Simulation summary

DFT (PBEsol) gives tetragonal AuAgPt₆ (space group P4/mmm) ((001)-plane biaxial strain: +3%) (remark: doubtful) an energy relative to the unstrained cell of 15.39 meV/atom.
mBEEF predicts that Cr4AlGa (space group P4/nmm) has a calculated band gap of 0.00 eV.
DFT (r2SCAN) predicts that trigonal AuRh₂ (space group P-3m1) has an energy of formation of 0.13 eV/atom.
DFT (PBEsol) gives orthorhombic GaAlCuCo₂Ti (space group Pmm2) (ordered, space group Pmm2, 50% unlike pairs) a density of states within about 0.4 eV of the Fermi level of 0.585 states/eV per atom.
DFT (PBEsol) predicts that monoclinic Zn₁₀Au₃CuMg₂ (space group Cm) has a density of states within about 0.4 eV of the Fermi level of 0.267 states/eV per atom.
vdW-DF3-opt1 gives delta-vanadyl phosphate a mean electron mass of 2.82 m_e.
B3LYP gives orthorhombic SnCa₄SiO₈ (space group Cmmm) (fixed Ca₄SiGeO₈ cell) a calculated smallest direct gap of 6.385 eV.
DFT (r2SCAN) predicts that trigonal dizirconium carbide (space group P-3m1) has an energy of formation of -0.73 eV/atom.
evGW0@r2SCAN gives tetragonal CrLiNaO₄ (space group I-4) a calculated band gap of 6.97 eV.
DFT (r2SCAN) predicts that monoclinic Sn₃Pd₇ (space group C2/m) (+3% equibiaxial strain in (001), other strain components zero) has a density of states within about 0.2 eV of the Fermi level of 0.412 states/eV per atom, an energy relative to the unstrained cell of 27.18 meV/atom and a mean in-plane stress, positive in tension of 8.000 GPa.
hybrid DFT (HSE06) predicts that tetragonal Al₂AuCuSe₄ (space group I-4) (at a pressure of 2 GPa) has a lattice constant a of 5.702 Å, a lattice constant c of 11.02 Å, a density of 5.841 g/cm³ and a mean distance to the nearest neighbour of 2.412 Å.
HSE12s gives orthorhombic FeMn (space group Cmmm) ((010)-plane biaxial strain: +1.2%) (remark: doubtful: the run may have ended in a false, metastable or unconverged electronic or spin state) a density of states within about 0.2 eV of the Fermi level of 0.410 states/eV per atom, a spin polarisation near the Fermi level of -52.53 % and a largest spin moment on one atom of 3.650 μB.
HSE06+BSE predicts that InHgGaF6 (space group P312) has a median energy of the optical transitions of 4.953 eV.
hybrid DFT (HSE06) predicts that Co3CuNi4 (space group Cm) (-3% biaxial strain in the (001) plane) has a calculated band gap of 0.00 eV.
vdW-DF-cx predicts that orthorhombic chromium diarsenide (space group Pnnm) (↑↓↑↓ spin order) has a net moment of 0.00 μB/atom.
MACE-MPA-0 (machine-learned potential) predicts that Y6NbS12 (space group R-3) has a shear modulus (Hill average) of 15.96 GPa, a Young's modulus (Hill average) of 43.87 GPa, an elastic constant C11 of 80.59 GPa, an elastic constant C12 of 55.35 GPa, an elastic constant C13 of 41.24 GPa and an elastic constant C33 of 87.97 GPa.
PET-OMat-S (machine-learned potential) predicts that tetragonal Al₂NiRh₂Ru₃ (space group P4/mmm) has an elastic constant C44 of 157.2 GPa, a Poisson's ratio (Hill average) of 0.276, a longitudinal speed of sound in a polycrystal of 6.200 km/s, a transverse speed of sound in a polycrystal of 3.447 km/s and an elastic Debye temperature of 481.2 K.
DFT (PBEsol) predicts that orthorhombic Zn₃SSeTe (space group Imm2) has a hole mass (harmonic mean over directions) of 0.231 m_e.
DFT (r2SCAN) predicts that orthorhombic InRe₅ (space group Cmmm) has a volume of 15.5 Å³/atom.
HSE06+D3 gives HSbTe2 (space group C2/m) a calculated smallest direct gap of 1.092 eV.
PET-OMat-S+D3(BJ) (machine-learned potential) predicts that hexagonal aluminum monoselenide (space group P6₃mc) has a bulk modulus of 29 GPa.
DFT (PBEsol) gives tetragonal SnCo₂Fe (space group P4/mmm) an orbital moment of the most magnetic element of 0.076 μB.
MACE-MPA-0 (machine-learned potential) gives BiSbSe3 (space group Cc) (remark: doubtful: it relaxed to a cell whose proportions differ from the given one's by over 8%) a lowest optical phonon at the zone centre (negative if imaginary) of 33.82 cm⁻¹.
MACE-MPA-0 (machine-learned potential) gives tetragonal NiPd₂Pt₂Co₃ (space group P-4m2) a shear modulus (Hill average) of 92.64 GPa, a Young's modulus (Hill average) of 241.8 GPa, an elastic constant C11 of 290.5 GPa, an elastic constant C12 of 156.0 GPa, an elastic constant C13 of 172.3 GPa and an elastic constant C33 of 277.6 GPa.
r2SCAN+D3(BJ) predicts that monoclinic C₉H₉ClO₃ (space group P2₁) (at a pressure of 1.5 GPa) has a volume of 9.0 Å³/atom. In the lab, C9H9ClO3 (P21) at ambient pressure shows a volume of 10.29 Å³/atom (122 K, diffraction).
hybrid DFT (HSE06) predicts that PdAg2Se (space group Cmcm) (-2.25% biaxial strain in the (001) plane) has a calculated band gap of 0.00 eV.
hybrid DFT (HSE06) predicts that tetragonal Li₈AuCu (space group I4₁/a) ((001)-plane biaxial strain: -1%) has a volume of 16.2 Å³/atom.
PET-OMat-S (machine-learned potential) gives BiO2 (space group I41/amd) a shear modulus (Hill average) of 21.11 GPa, a Young's modulus (Hill average) of 59.52 GPa, an energy relative to the C2/c structure of 41.94 meV/atom and a Poisson's ratio (Hill average) of 0.409.
DFT (PBEsol) gives tetragonal Ni₁₂CoMn₃ (space group P4/mmm) an energy of formation of -0.06 eV/atom.
DFT (r2SCAN) gives monoclinic Al₅Cu₂Ag₂Ni (space group Cm) a density of states within about 0.2 eV of the Fermi level of 0.231 states/eV per atom.
DFT (r2SCAN) predicts that monoclinic V₃CrP₄ (space group Pm) ((001)-plane biaxial strain: +1%) has a density of states within about 0.2 eV of the Fermi level of 0.524 states/eV per atom, an energy relative to the unstrained cell of 2.151 meV/atom and a mean in-plane stress, positive in tension of 2.568 GPa.
PET-OMat-S (machine-learned potential) predicts that HfRh6Sn (space group P4/mmm) has a shear modulus (Hill average) of 90.66 GPa, a Young's modulus (Hill average) of 236.1 GPa, an elastic constant C11 of 279.3 GPa, an elastic constant C12 of 154.7 GPa, an elastic constant C13 of 164.0 GPa and an elastic constant C33 of 265.8 GPa.